At the hybrid DFT (HSE06) level, a Te atom occupying a Ge lattice site in β-Ge3N4 (space group P6_3/m, hexagonal) (1 in 12) shows a calculated widest gap near the Fermi level of 2.108 eV and a calculated gap between filled and empty levels of 2.108 eV. At the r2SCAN+D3(BJ) level, a Cu atom occupying an Ag lattice site (site 1 of 2) in Ag2HgBr2I2 (space group C2, monoclinic) (1 in 10) shows a calculated widest gap near the Fermi level of 1.176 eV and a calculated gap between filled and empty levels of 1.176 eV. At the r2SCAN+D3(BJ) level, RbK3Cu2As2 (space group Pm, monoclinic) shows a calculated widest gap near the Fermi level of 1.321 eV and a calculated gap between filled and empty levels of 1.321 eV. According to hybrid DFT (HSE06), Ta2WMoO11 (space group R3m) has a calculated widest gap near the Fermi level of 4.165 eV and a calculated gap between filled and empty levels of 4.165 eV. At the hybrid DFT (HSE06) level, a Pt atom occupying a Li lattice site (next to 1 As, 3 Li and 2 Sb) in Cs2Li4AsSb (space group Pmm2, orthorhombic) (1 in 16) (remark: doubtful) shows a calculated widest gap near the Fermi level of 0.304 eV and a net spin moment of the cell of 1 μB. According to DFT (r2SCAN), a B atom occupying a Ga lattice site (site 2 of 2) in hexagonal Ga2S3 (1 in 12) has a calculated widest gap near the Fermi level of 2.385 eV and a calculated gap between filled and empty levels of 2.385 eV. Experiment gives undoped Ga2S3 (Cc) a band gap of 3.2 eV. According to DD-RSH-CAM, a neutral O-site vacancy in Cs2Sn2O3 (space group R-3m, rhombohedral) (28-atom cell) has a calculated widest gap near the Fermi level of 1.721 eV and a calculated gap between filled and empty levels of 1.721 eV. At the DFT (r2SCAN) level, BaSrSiO4 (space group P2_1/m, monoclinic) shows a calculated widest gap near the Fermi level of 5.363 eV and a calculated gap between filled and empty levels of 5.363 eV. According to RS-DDH, a neutral Se-on-Te antisite (site 1 of 3) in HgAl2SeTe3 (space group P1) (35-atom cell) has a calculated widest gap near the Fermi level of 1.978 eV and a calculated gap between filled and empty levels of 1.978 eV. According to hybrid DFT (HSE06), an In atom occupying a Pb lattice site (site 2 of 2) in PbO (space group P2_12_12_1, orthorhombic) (1 in 16) has a calculated widest gap near the Fermi level of 1.369 eV, a calculated gap between filled and empty levels of 1.369 eV, a net spin moment of the cell of 1 μB and a largest spin moment on one atom of 0.116 μB. Experimentally, undoped PbO (tetragonal, P4/nmm) has a band gap of 1.9 eV (indirect). According to HISS, a Sr atom occupying a Ba lattice site in BaZrAs2O8 (space group C2/m, monoclinic) (1 in 4) has a calculated widest gap near the Fermi level of 6.883 eV and a calculated gap between filled and empty levels of 6.883 eV. According to DFT (PBEsol), In5P3S3 (space group Pm) has a calculated widest gap near the Fermi level of 0.673 eV and a calculated gap between filled and empty levels of 0.673 eV. According to rVV10, a Ta atom occupying a Hg lattice site in HgO (space group P3_221, trigonal) (8.33% Ta) has a calculated widest gap near the Fermi level of 0.763 eV and a calculated gap between filled and empty levels of 0.000 eV. Experiment gives undoped HgO (Pnma) a band gap of 2.19 eV (powder, photoconductivity). At the MS-PBEl level, a Se atom occupying a S lattice site (site 2 of 6) in KP2BiS6 (space group P2_1, monoclinic) (1 in 24) shows a calculated widest gap near the Fermi level of 2.578 eV and a calculated gap between filled and empty levels of 2.578 eV. As measured, undoped KP2BiS6 (P21) has a band gap of 2.3 eV (powder, 295 K, UV-vis diffuse reflectance). According to r2SCAN+SOC, an Au atom occupying a Hg lattice site in CdHgS2 (space group Pna2_1, orthorhombic) (1 in 8) has a calculated widest gap near the Fermi level of 0.455 eV and a calculated gap between filled and empty levels of 0.000 eV. According to mBJ, GaAl5N5P (space group R3, rhombohedral) has a calculated widest gap near the Fermi level of 3.303 eV and a calculated gap between filled and empty levels of 3.303 eV.